compound & space group & case & theory & remark & result & lab value \\
\hline
cubic ZrO2 & Fm-3m & - & rev-vdW-DF2 & - & formation enthalpy -3.58 eV atom⁻¹ & ZrO2 (baddeleyite, P21/c): formation enthalpy -258.2 kcal/mol \\
SrSn2Se4 & Fdd2 & - & AM05 & it relaxed far from the starting structure & atomic volume 30.1 Å³/atom & volume 28.99 Å³/atom (293 K, diffraction) \\
3C-SiC & F-43m & - & rev-vdW-DF2 & - & atomic volume 10.4 Å³/atom & volume 10.35 Å³/atom (diffraction) \\
filled skutterudite CeOs4P12 & - & - & HSE06+D3 & - & single-crystal elastic constant C33 405 GPa; single-crystal elastic constant C44 136 GPa; single-crystal elastic constant C66 136 GPa & - \\
hcp Ru & - & - & r2SCAN & - & single-crystal elastic constant C33 694 GPa; single-crystal elastic constant C44 198 GPa; single-crystal elastic constant C66 205 GPa & C33 624 GPa (hcp, 300 K), C44 180.6 GPa (hcp), C66 191.3 GPa (hcp, single crystal, 173 K) \\
WCl4 & C2/m & - & LAK & in its own antiferromagnetic order & net magnetization 0.00 μ_B/atom & - \\
L21 Co2TiSn & - & - & vdW-DF2 & - & a 6.225 Å & a = 6.073 Å (L2_1) \\
Cs2AgF4 & Cmce & - & vdW-DF3-opt2 & - & atomic volume 20.9 Å³/atom & Cs2AgF4 (I4/mmm): volume 21.27 Å³/atom (diffraction) \\
rock-salt KBr & - & r2SCAN+rVV10 optimized structure & LAK & - & computed min. direct gap 5.08 eV & band gap 7.4 eV \\
HgSO4 & Pmn21 & - & rev-vdW-DF2 & - & atomic volume 13.0 Å³/atom & volume 12.65 Å³/atom (diffraction) \\
zircon DyVO4 & - & - & vdW-DF2 & - & single-crystal elastic constant C33 279 GPa; single-crystal elastic constant C44 45.0 GPa; single-crystal elastic constant C66 18.4 GPa & C66 15 GPa \\
tetragonal Mo2N & - & - & LDA & - & atomic volume 11.6 Å³/atom & volume 11.76 Å³/atom (diffraction) \\
orthorhombic PtGe & - & - & r2SCAN+rVV10 & - & atomic volume 16.2 Å³/atom & volume 16.14 Å³/atom (diffraction) \\
Cs2Hg3S4 & Ibam & - & BLYP & - & a 6.637 Å; b-axis lattice constant 12.554 Å; c-axis lattice parameter 14.994 Å & a = 6.278, b = 11.601, c = 14.431 Å (293 K, diffraction, on the paper's own axes) \\
TlTiO(PO4) & Pna21 & - & RPBE & - & static dielectric constant 24.7 & - \\
Y5Pb3 & P63/mcm & - & vdW-DF3-opt2 & - & a 8.990 Å; c-axis lattice parameter 6.585 Å & - \\